Calculations on hexagonal Ti6InPb (space group P-6m2) (-3% biaxial strain in the (11-20) plane) with PET-OMAD-S (machine-learned potential) yield an atomic volume of 17 Å³ per atom.
With MACE-MPA-0 (machine-learned potential), we obtain for monoclinic CoAgCu2 (space group P2) an atomic volume of 13 Å³ per atom.
Calculations on trigonal ordered TaWSe2.5Te1.5 (space group P3m1) (+4.5% biaxial strain in the (0001) plane) with rev-vdW-DF2 yield an atomic volume of 25 Å³ per atom.
With LDA, we obtain for rhombohedral Ge2C3 (space group R-3m) (at 1.5 GPa) an atomic volume of 10 Å³ per atom.
With PBE, we obtain for orthorhombic ordered W0.5Mo0.5O3 (space group Pmm2) an atomic volume of 14 Å³ per atom.
Calculations on tetragonal RbCuO (space group I4/mmm) (started as I4/mmm) with revPBE+D3(BJ) yield an atomic volume of 21 Å³ per atom. In experiments on it, the volume is 22.04 Å³/atom (diffraction).
With PBEsol, we obtain for orthorhombic Fe2CoPd (space group Pmmm) an atomic volume of 12 Å³ per atom.
Calculations on trigonal HfZr2O6 (space group P-3m1) with PBEsol yield an atomic volume of 11 Å³ per atom.